AlB2-type niobium diboride | DFT-PBEsol | ab-plane electron-phonon resistivity at 300 K: 8.633 micro-ohm cm | phonon-limited electrical resistivity ρ$_{c}$ at 300 K: 8.340 micro-ohm cm | e-ph coupling constant: 0.685 | mean free path of electrons at 300 K: 7.703 nm; vs lab value: resistivity 32 μΩ cm (300 K), resistivity 12 μΩ cm (298 K, probably sintered sample), electron–phonon coupling constant 0.36 (polycrystal, by McMillan's formula, McMillan formula from calorimetric Tc and Debye temperature)
calcium oxide, biaxial ε$_{∥}$ = -0.8%, (111) plane | r2SCAN+D3(BJ)-ATM | mean atomic volume: 13.5 Å3/atom; vs lab value: unstrained CaO (Fm-3m): volume 13.92 Å³/atom (300 K, diffraction)